First-principles data

At the r²SCAN level, AuAg4Zn4 (space group I4/mmm, no. 139) shows a volume of 15.8 Å³ per atom. At the WC level, Mg3Hg3Se4Te2 (space group P3m1, no. 156) (pressurized to 3 GPa) shows a volume of 28.3 Å³ per atom. According to HSE06, RbAuS2O8 (space group P-1, no. 2) has a volume of 15.6 Å³ per atom. In the lab, RbAuS2O8 (P-1) shows a volume of 14.54 Å³/atom (diffraction). According to PET-OMAD-S (machine-learned potential), Pb2ZnWO6 (space group Fm-3m, no. 225) has a volume of 12.7 Å³ per atom. According to r²SCAN, Ca2Nb2O7 (space group P21, no. 4) has a volume of 12.7 Å³ per atom. Experiment gives Ca2Nb2O7 (P21) a volume of 12.75 Å³/atom (diffraction). At the SevenNet-l3i5 (machine-learned potential) level, Rh2Pd2SbAs (space group P4mm, no. 99) shows a volume of 16.8 Å³ per atom. At the r²SCAN level, Sc2SbAs (space group R-3m, no. 166) shows a volume of 23.0 Å³ per atom. At the r²SCAN level, SrPdGe3 (space group I4mm, no. 107) shows a volume of 20.7 Å³ per atom. At the MACE-MPA-0+D3(BJ) (machine-learned potential) level, SrC2 (space group C2/m) shows a volume of 19.0 Å³ per atom. Experimentally, SrC2 (I4/mmm) has a volume of 19.09 Å³/atom (diffraction). According to MACE-MPA-0 (machine-learned potential), hexagonal HfB2 (+3% strain applied along the [1-100] axis) has a volume of 10.2 Å³ per atom. Experimentally, unstrained HfB2 (P6/mmm) has a volume of 9.90 Å³/atom (diffraction). According to CHGNet 0.3.0 (machine-learned potential), CdAg3 (space group P63/mmc, no. 194) (+0.75% (0001) biaxial strain) has a volume of 18.8 Å³ per atom. According to r²SCAN, Co4GeSi (space group P4/mmm, no. 123) has a volume of 12.5 Å³ per atom.